DFT results

Crystal & Space group & System & Theory & Remark & Result & measured \\
\hline
Ga6As3P2Sb & Cm & +3% uniaxial strain along [001] & LC-ωPBE & - & computed band-gap energy 4.91 eV & - \\
Np$_2$KTe$_6$ & Immm & +3% biaxial strain in the (001) plane, other dimensions held & DFT-PBEsol & doubtful: the k-mesh, or the interpolation on it, may be too coarse & maximum spin magnetic moment on a single atom 3.461 μ_B & - \\
Mn$_5$B$_2$ & C2/c & - & DFT-HSE06 & - & electronic DOS in a window of about ±0.4 eV centered on the Fermi energy 0.310 states/eV per atom; spin polarization ratio near the Fermi energy -32.48 %; maximum spin magnetic moment on a single atom 3.798 μ_B & - \\
MnMgO$_3$ & Cmcm & - & DFT-PBEsol & not the ground state & maximum spin magnetic moment on a single atom 2.509 μ_B & MnMgO3 (R-3): ordered moment 2.527 μB (for Mn, 3 K, powder neutron diffraction) \\
AuHf$_3$N & Pm$\bar{3}$m & - & rVV10 & - & V/N 17.4 Å^3/atom & - \\
TiCaF$_6$ & Fm$\bar{3}$m & +1% biaxial strain in the (001) plane & DFT-r2SCAN & - & V/N 17.9 Å^3/atom & unstrained TiCaF6 (R-3m): volume 16.99 Å³/atom (diffraction) \\
NiCu$_3$PdSc & R3m & +1% biaxial strain in the (0001) plane & PET-OMat-S (machine-learned potential) & - & V/N 13.7 Å^3/atom & - \\
Ga$_4$SbBi$_3$ & R3m & - & DFT-r2SCAN & - & unit-cell parameter a 4.452 angstrom; c lattice constant 43.62 angstrom; mass per unit volume 6.836 g cm⁻³; mean nearest-neighbour distance 2.713 angstrom; shortest Ga–neighbor distance in the first coordination shell 2.664 angstrom; longest center-to-vertex distance in the Ga coordination polyhedron 2.751 angstrom & - \\
Ta$_2$O$_5$ & P$\bar{1}$ & on the lattice of V2O5 & rev-vdW-DF2 & doubtful & direction-averaged hole mass m$_h$ (harmonic mean) 1.761 m_e & - \\
PbRbCl$_3$ & R$\bar{3}$c & - & DFT (LDA) & - & electron band mass 0.47 m_e & - \\
NaCl-type SnSe & - & - & DFT-PBEsol & - & unit-cell parameter a 5.947 angstrom; mass per unit volume 6.242 g cm⁻³; mean nearest-neighbour distance 2.974 angstrom; shortest Se–neighbor distance in the first coordination shell 2.974 angstrom; longest center-to-vertex distance in the Se coordination polyhedron 2.974 angstrom & a = 6.02 Å (halite, 298 K); SnSe (orthorhombic distorted rock salt, Pnma): density 6.18 g/cm³ (300 K) \\
Ag2CuAl4 & R-3m & on the lattice of Ni2CuAl4 & DFT-PBEsol & - & computed band-gap energy 0.00 eV & - \\
BaLaMn2S5 & P4/mmm & - & DFT-PBEsol & - & unit-cell parameter a 4.678 angstrom; c lattice constant 8.805 angstrom; mass per unit volume 4.708 g cm⁻³; mean nearest-neighbour distance 2.512 angstrom; shortest S–neighbor distance in the first coordination shell 2.307 angstrom; longest center-to-vertex distance in the S coordination polyhedron 2.360 angstrom & - \\
NiPb$_2$F$_6$ & P$\bar{3}$m1 & - & rSCAN & - & maximum spin magnetic moment on a single atom 1.736 μ_B & - \\
CrNb$_3$MoN$_5$ & Imm2 & - & DFT-PBEsol & - & electronic DOS in a window of about ±0.2 eV centered on the Fermi energy 0.466 states/eV per atom; spin polarization ratio near the Fermi energy 26.69 %; maximum spin magnetic moment on a single atom 2.402 μ_B & - \\
PbCoIrO$_6$ & P$\bar{3}$1m & - & DFT-PBEsol & doubtful & formation enthalpy -0.91 eV atom⁻¹ & - \\